Computed values

Q: What does HSE06+D3 give for Ba2YGaTe5 (Cmc21)?
A: The calculated band gap is 1.00 eV.
Measurements on it find a band gap of 1.08 eV (powder, diffuse reflectance).